## wurtzite ZnSe(11-20), 4.0 Å film
PBE results
surface energy per unit area: 0.22 J/m^2
experiment: ZnSe (F-43m): surface energy 0.6 J/m² ((110) face, fracture energy, fracture experiments)

## GaNbS2Se2 (space group Pm, No. 6), two-dimensional structure, 1 layer
HSE03 results
remark: doubtful
EA: 5.27 eV

## HfZr3N4 (space group Imm2, No. 44), neutral vacant Zr site (site 1 of 2), 32-atom cell, from the pure elements
r2SCAN results
defect formation energy: 4.20 eV

## CSi5 (space group I-4m2, No. 119)
GFN1-xTB (tight binding) results
V/N: 17.9 A^3/atom

## Sb2Ge3O9 (space group P63/m, No. 176), two-dimensional structure, 1 layer
PBEsol+D3(BJ) results
ionization potential (IP): 6.39 eV

## NbP(110) (space group I41md, No. 109), 8.2 Å film
PBE results
remark: doubtful: it includes the strain energy of another functional's geometry
surface energy per unit area: 2.17 J/m^2

## Sc2AlN3 (space group Immm, No. 71)
r2SCAN results
G_H: 163.1 GPa
Hill Young's modulus E_H: 394.1 GPa

## scheelite CaWO4
HSE06@PBE results
calculated largest eigenvalue gap in the neighborhood of the Fermi level: 5.955 eV
calculated energy of the lowest unoccupied state relative to the highest occupied state: 5.955 eV

## InGaAs2 (space group Pmc21, No. 26)
AM05 results
remark: doubtful: it includes the strain energy of another functional's geometry
enthalpy of formation: -0.25 eV atom⁻¹

## Zn3F2Br4 (space group I4/mmm, No. 139)
LDA results
V/N: 23.0 A^3/atom

## BaSi2 (space group P6/mmm), (11-20) surface, 8.2 Å film
LDA results
D(E) averaged from about 0.2 eV below to about 0.2 eV above E_F: 0.305 states/eV per atom

## In4NP2As (space group R3m, No. 160), neutral vacant In site (next to 1 N), 32-atom cell
PW91 results
remark: doubtful
cell spin magnetic moment: 1 μ_B

## HgZnS2 (space group P3m1, No. 156), Sb incorporated on the S sublattice (site 3 of 8), 12.5% Sb
LDA results
unit-cell edge length a: 3.927 angstrom
lattice parameter c: 26.83 angstrom
average distance from the dopant site to its 4 nearest neighbors: 2.618 angstrom
lattice volume change on a per-atom basis: 3.718 %

## Bi4Sb3AsSe6Te6 (space group Pm, No. 6)
PET-OMat-S+D3(BJ) (machine-learned potential) results
V/N: 29.5 A^3/atom

## WMoIn2As2 (space group C2/m, No. 12)
RPBE results
D(E) averaged from about 0.2 eV below to about 0.2 eV above E_F: 0.698 states/eV per atom

## β-MoB2 (space group R-3m, No. 166)
PBE results
unit-cell edge length a: 3.015 angstrom
lattice parameter c: 20.97 angstrom
ρ: 7.095 g/cm^3
⟨d_NN⟩: 1.935 angstrom
minimum atomic pair distance r_min: 1.742 angstrom
experiment: a = 3.012, c = 20.94 Å (powder XRD), density 7.12 g/cm³ (rhomb)